First-principles data

| Crystal | Space group | Case | measured | Method | Remark | Result |
|---|---|---|---|---|---|---|
| trigonal Y<sub>2</sub>Cs<sub>2</sub>S<sub>3</sub>Te | P3m1 | - | - | HSE06 | - | calculated E<sub>g</sub> (direct) 2.513 eV; m<sub>h</sub>* (harmonic average over directions) 0.475 mₑ |
| orthorhombic VTi<sub>2</sub>Si<sub>3</sub> | Amm2 | (010) facet, 9.3 Å thin film | - | BLYP | doubtful: it includes the strain energy of another functional's geometry | surface energy per unit area 1.46 J m⁻² |
| monoclinic Hf<sub>2</sub>Ti<sub>5</sub>C<sub>2</sub>N<sub>5</sub> | C2/m | neutral point defect V<sub>Ti</sub> (site 2 of 3), 42-atom supercell | - | HSE06 | - | electronic density of states near the Fermi level (within about 0.4 eV) 0.215 states/eV per atom |
| VNb2TaO8 | Imm2 | - | - | GGA-PBEsol | not the ground state; doubtful | incompressibility 220 GPa |
| orthorhombic SnZrHf<sub>4</sub>N<sub>8</sub> | Amm2 | - | - | PET-OMAD-S (machine-learned potential) | - | maximum zone-centre phonon frequency ω<sub>max</sub> of the modelled cell 726.4 cm⁻¹ |
| tetragonal AlNi<sub>4</sub>PdP | P4/mmm | point defect Ga<sub>Al</sub>, 1 in every 4 substituted | - | r²SCAN | - | electronic density of states near the Fermi level (within about 0.4 eV) 0.280 states/eV per atom |
| rhombohedral PtSrBaGe | R3m | (11-20) facet, 11.0 Å thin film | - | HSE12s | doubtful: it includes the strain energy of another functional's geometry | surface energy per unit area 0.59 J m⁻² |
| V5MoSi2 | P-4m2 | Fe substituting for V (site 1 of 2), 1 in 20 | - | r2SCAN+rVV10 | - | substitution energy E<sub>sub</sub> 0.39 eV |
| orthorhombic Mn<sub>2</sub>Si<sub>3</sub>Ge | Amm2 | - | - | r²SCAN | - | calculated energy gap 0.00 eV |
| Nb2TiVS8 | Cmmm | - | - | HSE06 | - | electronic density of states near the Fermi level (within about 0.4 eV) 0.462 states/eV per atom |
| AuBi2Te | R-3m | (11-20) surface, 4.2 Å film | - | GGA-PBEsol | - | electronic density of states near the Fermi level (within about 0.2 eV) 0.369 states/eV per atom |
| LaScPd2 | P4/mmm | (110) surface, 7.2 Å film | - | HSE06 | - | electron work function 3.02 eV |
| Mg4Ga2BiSbN8 | Pm | - | - | HSE06 | - | calculated energy gap 1.41 eV |
| trigonal SnSc<sub>2</sub>MgO<sub>6</sub> | P-3m1 | (10-10) facet, 5.8 Å thin film | - | mBEEF | - | calculated E<sub>g</sub> (direct) 2.052 eV |
| Ca2Ni3GaSi4 | C222 | Pd substituting for Ni (4-fold site), 1 in 9 | - | r2SCAN+rVV10 | - | electronic density of states near the Fermi level (within about 0.4 eV) 0.362 states/eV per atom |
| rhombohedral InTlB<sub>2</sub>O<sub>6</sub> | R-3 | - | - | GGA-PBEsol | - | atomic volume 11.0 Å3/atom |
| MgTe | P42/mnm | - | MgTe (wurtzite (B4), P63mc): formation enthalpy = -208 kJ/mol (298 K) | PET-MAD-S 1.6+D3(BJ) (machine-learned potential) | - | ΔE<sub>f</sub> -1.02 eV/atom |
| monoclinic CuSO<sub>4</sub> | P2<sub>1</sub>/m | ultrathin sheet, 3 layers thick | - | HISS | not the ground state | ionisation energy 9.86 eV |
| monoclinic Rh<sub>4</sub>CdMg<sub>7</sub> | C2 | middle pair | - | HSE06 | - | electronic density of states near the Fermi level (within about 0.4 eV) 0.277 states/eV per atom |
| trigonal TiSc<sub>2</sub>B<sub>6</sub> | P-31m | point defect Zr<sub>Sc</sub>, 1 in every 12 substituted | - | r²SCAN | - | substitution energy E<sub>sub</sub> -0.44 eV |
| orthorhombic ZrAuAgK<sub>2</sub>Te<sub>4</sub> | C222 | - | - | RS-DDH | - | calculated energy gap 2.14 eV |
| monoclinic Zn<sub>6</sub>HgCdTe<sub>8</sub> | Cm | - | - | GGA-PBEsol | - | m<sub>h</sub>* (harmonic average over directions) 0.191 mₑ |
| La2Y4Sn3N2 | I-4m2 | - | - | MS-B86bl | - | calculated energy gap 0.00 eV |
| orthorhombic SrO<sub>2</sub> | Cmcm | point defect Na<sub>Sr</sub>, 1 in every 16 substituted | - | HSE06 | - | substitution energy E<sub>sub</sub> 4.17 eV |
| 3R β-CuCNS | R3m | Te substituting for Cu, 1 in 8 | undoped CuCNS (beta, hexagonal (rhombohedral), R3m): band gap = 3.6 eV (powder, UV-visible absorption) | r2SCAN+rVV10 | - | calculated widest band gap in the vicinity of the Fermi level 1.171 eV; calculated HOMO-LUMO gap 0.371 eV |
| Pt<sub>3</sub>SeS<sub>5</sub> | - | point defect Cu<sub>Pt</sub> (next to 6 S) in a sheet, 1 in every 9 substituted | - | GGA-PBEsol | - | calculated widest band gap in the vicinity of the Fermi level 0.777 eV; calculated HOMO-LUMO gap 0.000 eV |
| orthorhombic ZnSiN2 | Pna21 | Ge substituting for N (site 2 of 2), 1 in 16 | - | TASK | - | net spin magnetisation per cell 0.995 μ_B; maximum local spin moment 0.312 μ_B |
| wurtzite MgSe | P63mc | - | MgSe (zinc blende, F-43m): band gap = 4.05 eV (300 K) | mBEEF | - | calculated widest band gap in the vicinity of the Fermi level 3.780 eV; calculated HOMO-LUMO gap 3.780 eV |
| AgNb<sub>2</sub>F<sub>12</sub> | - | point defect Br<sub>F</sub> (site 3 of 6) in a sheet, 1 in every 24 substituted | - | GGA-PBEsol | - | substitution energy E<sub>sub</sub> 1.26 eV |
| ZrTiS4 | P2/m | - | - | r2SCAN+D3(BJ) | - | calculated energy gap 0.50 eV |
| hexagonal FeNb<sub>6</sub>As<sub>2</sub> | P-62m | (10-10) facet, 12.2 Å thin film | - | HSE06 | doubtful: it includes the strain energy of another functional's geometry | surface energy per unit area 1.82 J m⁻² |
| tetragonal ThNCl | P4/nmm | - | - | PET-MAD-S 1.6 (machine-learned potential) | - | atomic volume 19.5 Å3/atom |